Task: estimate the r²SCAN result for NaLaZnWO$_6$ (space group C2/m, monoclinic).
Answer: mean atomic volume 12.1 Å³ per atom

Task: estimate the PBE result for titanium dioxide (space group Im$\bar{3}$m, cubic).
Answer: mean atomic volume 29.1 Å³ per atom
As measured, TiO2 (P42/mnm) has a volume of 10.39 Å³/atom (diffraction).

Q: What does r²SCAN give for CsV$_2$S$_2$F (space group P4/mmm, tetragonal)?
A: The mass per unit volume is 4.15 g/cm^3, the signed distance to the hull of all other phases (positive above) is 111 meV per atom and the cohesive energy E$_c$ is 4.52 eV per atom.

Task: estimate the r2SCAN+rVV10 result for 4H-cadmium bromide.
Answer: mean atomic volume 28.7 Å³ per atom

Task: estimate the PBEsol, fully quasi-harmonic result for Ca$_2$Pd$_4$GeAs (space group Pmn2$_1$, orthorhombic).
Answer: average linear CTE at 300 K from full quasi-harmonic PBEsol calculations 15.5 10⁻⁶/K

Task: estimate the r²SCAN result for Ti2H (space group Pn-3m).
Answer: mass per unit volume 4.26 g/cm^3, cohesive energy E$_c$ 4.14 eV per atom and total density of states (TDOS) at E$_F$ 0.723 per eV per atom

Q: What does r2SCAN+rVV10 give for NaAg$_2$TaTe$_4$ (space group I$\bar{4}$2m, tetragonal)?
A: The computed band gap E$_g$ of an isolated single layer is 1.55 eV.

Q: What does HSE06 give for La2Ti2O5Se2 (space group I4/mmm)?
A: The computed smallest direct band-gap energy E$_g$,dir is 1.28 eV and the mass per unit volume is 5.46 g/cm^3.

Task: estimate the r²SCAN result for Na$_2$Co$_3$O$_6$ (space group C2/m, monoclinic) (remark: the magnetic order is undecided).
Answer: magnetization M 0.00 μ_B/atom

Q: What does r²SCAN give for BaCdGe (space group P6$_3$/mmc, hexagonal)?
A: The mass per unit volume is 5.83 g/cm^3, the cohesive energy E$_c$ is 2.91 eV per atom and the total density of states (TDOS) at E$_F$ is 0.09 per eV per atom.

Task: estimate the G₀W₀@r2SCAN, before the exciton result for phoenicochroite (basic lead chromate).
Answer: computed E$_g$ (G0W0, no excitonic correction) 3.42 eV

Task: estimate the r2SCAN+rVV10 result for La5C2I9 (space group Iba2).
Answer: magnetization M 0.00 μ_B/atom